{"compound": "tetragonal LaVO4", "system": "-2% strain applied along the [100] axis", "method": "SOGGA", "m_e* [m_0]": 1.16}
{"compound": "Cr3Ge", "space_group": "Pm-3n", "method": "DFT-PBEsol", "D(E) averaged from about 0.2 eV below to about 0.2 eV above E_F [states/eV per atom]": 0.750}
{"compound": "La2AgAs2O", "space_group": "C2/m", "method": "hybrid DFT (HSE06)", "shortest bond length from La to its first coordination sphere [Å]": 2.369, "distance from La to its farthest first-shell neighbor [Å]": 2.489}
{"compound": "PbTi4O9", "space_group": "C2", "method": "r2SCAN+rVV10", "hole conductivity effective mass (directional harmonic mean) [m_0]": 3.029}
{"compound": "AsS2", "space_group": "C2", "method": "HSE06+D3", "V/N [Å^3/atom]": 24.8}
{"compound": "AuSb3O6", "space_group": "P2/m", "system": "on the lattice of AuBi3O6", "method": "DFT-PBEsol", "bulk modulus K [GPa]": 69}
{"compound": "Ba2SrIn2As4", "space_group": "C2/m", "system": "(001) plane strained biaxially by +1.6%", "method": "DFT-PBEsol", "energy difference ΔE with respect to the unstrained lattice [meV/atom]": 3.283, "direction-averaged in-plane stress σ_ip (positive for tension) [GPa]": 1.134}
{"compound": "Sr6In2O", "space_group": "Fm-3m", "method": "MS-B86bl", "D(E) averaged from about 0.2 eV below to about 0.2 eV above E_F [states/eV per atom]": 1.151}
{"compound": "PuSe2", "space_group": "P4/nmm", "method": "DFT (r2SCAN)", "magnetization M [μB per atom]": 1.64}
{"compound": "Pd7Al3", "space_group": "C2/m", "method": "optB88-vdW", "computed E_g [eV]": 0.00}
{"compound": "GaAlAs2", "space_group": "P3m1", "method": "r2SCAN0+SOC", "computed direct band gap [eV]": 2.436}
{"compound": "Nb2MnIr3", "space_group": "Cmmm", "system": "spin spiral, turn angle 120°", "method": "DFT (LDA)", "magnetization M [μB per atom]": 0.00}
{"compound": "Cs3VO4", "space_group": "Imm2", "method": "hybrid DFT (HSE06)", "remark": "doubtful", "hole conductivity effective mass (directional harmonic mean) [m_0]": 4.039}
{"compound": "Pt2Ni3Sn4", "space_group": "P3m1", "method": "MACE-MPA-0 (machine-learned potential)", "V/N [Å^3/atom]": 18.1}
{"compound": "Hf2Zr3Se4Te6", "space_group": "Cm", "system": "-1.5% strain applied along the [100] axis", "method": "r2SCAN+D3(BJ)", "V/N [Å^3/atom]": 28.6}
{"compound": "wurtzite InP", "space_group": "P63mc", "system": "(10-10) plane strained biaxially by -0.8%", "method": "DFT (r2SCAN)", "V/N [Å^3/atom]": 25.5, "lab value": "unstrained InP (F-43m): volume = 25.41 Å³/atom (diffraction)"}